HfFe5 in F-43m, +2.4% [110] uniaxial strain; PBEsol; atomic volume 12.6 Å3/atom
Ca4La2AlInO2 in I4/mmm; vdW-DF-C09; atomic volume 23.3 Å3/atom
TeSe2 in R-3m, +1% isotropic strain within the (0001) plane; r²SCAN+D3(BJ); atomic volume 28.2 Å3/atom
AlSb3Nb4O16 in P1; r²SCAN50+SOC (remark: doubtful: the cell isn't fully relaxed); atomic volume 14.0 Å3/atom
Cs2MgC2O6 in R-3m; PBEsol (remark: doubtful: it relaxed to a cell whose proportions differ from the given one's by over 8%); atomic volume 15.4 Å3/atom
Na2TiF6 in P-62m; BLYP; atomic volume 11.3 Å3/atom [experiment: Na2TiF6 (P-3m1): volume = 13.93 Å³/atom (diffraction)]
TiIrGe in F-43m; LAK; atomic volume 17.8 Å3/atom
Cu4As in I4/m, +2.4% [110] uniaxial strain; SOGGA11; atomic volume 13.6 Å3/atom
W2Mo3 in I4/mmm; SevenNet-0 (machine-learned potential); atomic volume 16.1 Å3/atom
Ni3Pb in I4/mmm; HSE06; atomic volume 13.2 Å3/atom
Hf3Al2B4 in R32, -0.8% [1-100] uniaxial strain; LDA; atomic volume 11.9 Å3/atom
CsNaIn2Br4 in P2/m; MACE-MPA-0 (machine-learned potential); atomic volume 39.6 Å3/atom
ZnCdSn2P2As2 in C2; r2SCAN; atomic volume 25.4 Å3/atom
V2CAl in R-3m; r²SCAN+SOC; atomic volume 12.1 Å3/atom
Ba2AuCu in Fm-3m; HSE06; atomic volume 32.2 Å3/atom
CdHgZn2Se4 in P3m1; r²SCAN+D3(BJ)+SOC; atomic volume 25.4 Å3/atom